Formula	Symmetry	measured	Method	Remark	Result
diaspore (AlO(OH))	Pnma	a = 9.421, b = 2.845, c = 4.401 Å (diffraction, on the paper's own axes)	rev-vdW-DF2	-	lattice parameter along the a axis 9.468 Å; b lattice parameter 2.860 Å; cell length c 4.403 Å
C4K2N4Zn	Fd-3m	volume 22.41 Å³/atom (diffraction)	rev-vdW-DF2	-	atomic volume 22.2 A^3/atom
Ta3N5	Cmcm	formation enthalpy -849.8 kJ/mol (powder, high-temperature oxide melt drop solution calorimetry)	BLYP	-	enthalpy of formation -1.09 eV atom⁻¹
perovskite BaZrS3	Pnma	-	optB86b-vdW	-	enthalpy of formation -1.98 eV atom⁻¹
farringtonite Mg3O8P2	-	volume 12.18 Å³/atom (diffraction)	r²SCANh	-	atomic volume 12.1 A^3/atom
vysotskite (PdS)	P42/m	volume 17.08 Å³/atom (diffraction)	AM05	-	atomic volume 16.9 A^3/atom
NaFeO2	Pna21	volume 13.60 Å³/atom (diffraction)	r²SCAN	-	atomic volume 13.4 A^3/atom
Sr2YTaO6	P21/c	-	PBEsol	of the electrons alone, at long wavelengths	refractive index 2.10; double refraction 0.0121